Simulation summary

Within r2SCAN+U, BiCoO₆Ru [P312] is found to have a net spin moment of 0.2 μB per atom.

Within r²SCAN, MgTi2O5 [Cmc21] is found to have a frequency of the most intense Raman mode of 134 cm^-1, an integrated intensity of the strongest Raman line as a percentage of the total of 15, an absolute Raman scattering efficiency of the strongest line of 380 ×10⁻⁹ per cm per sr, a combined scattering efficiency of all Raman-active modes of 2600 ×10⁻⁹ per cm per sr and a mean optical dielectric constant of 4.89.

Er₂O₂Se [P3̄m1] was studied in r²SCAN, where its rms vibrational amplitude of erbium along a single axis at T = 0 K equals 0.029 angstrom, its rms vibrational amplitude of oxygen along a single axis at T = 0 K equals 0.053 angstrom and its rms vibrational amplitude of selenium along a single axis at T = 0 K equals 0.038 angstrom.

As₂Ba₂CuO₈ [C2/m] was studied in r²SCAN, where its energy above the convex hull equals 5 meV atom⁻¹, its crystal binding energy relative to isolated atoms equals 4.85 eV/atom and its crystallographic density D_x equals 4.56 g/cc.

Hole transport in BiHoNi [F4̄3m] was studied in r2SCAN with spin–orbit coupling (remark: The undoped crystal's own electrons and holes change the coefficient by 10 μV/K or more up to 10¹⁸ per cm³ at 300 K, up to 10¹⁹ at 600 K and up to 10²⁰ at 900 K, and the second set's often at heavier doping and lower temperature too. Those values, of which some even have their sign reversed, hang on the gap, and on giving electrons and holes the same relaxation time. In the DFT code and without spin-orbit coupling, HSE06 gives these bands a gap of 0.30 eV), where its S (900 K, doping 1e+18 cm⁻³) equals -13 μV K⁻¹, its S (900 K, doping 1e+19 cm⁻³) equals 17 μV K⁻¹, its S (900 K, doping 1e+20 cm⁻³) equals 155 μV K⁻¹ and its S (900 K, doping 1e+21 cm⁻³) equals 81 μV K⁻¹.

Within HSE06, Li₃NbO₄ [P2/c] is found to have an electronic contribution to the dielectric constant of 3.63, a refraction index of 1.90, an optical birefringence of 0.173, a normal-incidence reflectivity from ε_∞ of 0.097 and an electronic polarizability of 8.28 Å³ per formula unit.

Within r2SCAN with spin–orbit coupling, conduction electrons in LiAsF₆·3H₂O [P6₃mc] is found to have a S (900 K, doping 1e+18 cm⁻³) of -633 μV K⁻¹, a S (900 K, doping 1e+19 cm⁻³) of -435 μV K⁻¹, a S (900 K, doping 1e+20 cm⁻³) of -241 μV K⁻¹ and a S (900 K, doping 1e+21 cm⁻³) of -73 μV K⁻¹.

The XPS Mo 3d5/2 signal of bcc Mo was studied in HSE06, where its electron binding energy with the Fermi level taken as zero equals 227.05 eV.

Ruddlesden-Popper CdCl₄Cs₂ was studied in r2SCAN+rVV10, where its nearest-neighbour Cd–Cl distance equals 2.60 angstrom and its nearest-neighbour Cs–Cl distance equals 3.43 angstrom.

MgMoN₂ [P6₃/mmc] was studied in r²SCAN, where its r2SCAN band gap at room temperature equals 0.73 eV.

Holes in ScBr3 [R-3] was studied in HSE06 with spin–orbit coupling, where its S (900 K, doping 1e+18 cm⁻³) equals 732 μV K⁻¹, its S (900 K, doping 1e+19 cm⁻³) equals 533 μV K⁻¹, its S (900 K, doping 1e+20 cm⁻³) equals 337 μV K⁻¹ and its S (900 K, doping 1e+21 cm⁻³) equals 150 μV K⁻¹.

Within r2SCAN+U and HSE06, Ag2Mn3(P2O7)2 [P-1] is found to have a max. polar LO freq. of 1215 cm^-1.

Within r²SCAN, TaPd [P4/nmm] is found to have a pressure coefficient of the highest-frequency mode of 1.4 cm-1/GPa, a mode Grüneisen parameter γ(ω_max) of 1.51, a minimum mode Grüneisen parameter for frequencies at or above 50 cm-1 of 1.51 and an incompressibility of 220 GPa.

Within r2SCAN+rVV10, ScPSe4 [C2/m] (at 300 K) is found to have a frequency at which the normalised accumulated lattice thermal conductivity reaches 50% of 34 cm^-1 and a frequency at which the normalised accumulated lattice thermal conductivity reaches 90% of 128 cm^-1.

Ga₃Ti₂Zr₃ [P6₃/mcm] was studied in r²SCAN, where its mean on-site interatomic force constant (IFC) for Zr equals 139 N/m, its mean on-site interatomic force constant (IFC) for Ti equals 123 N/m and its mean on-site interatomic force constant (IFC) for Ga equals 124 N/m.

Sb2Te2Se [R3m] was studied in r2SCAN+rVV10, where its mean atomic volume equals 31 Å³/atom. When Sb2Te2Se (R-3m) is measured, the volume is 30.32 Å³/atom (302 K, diffraction).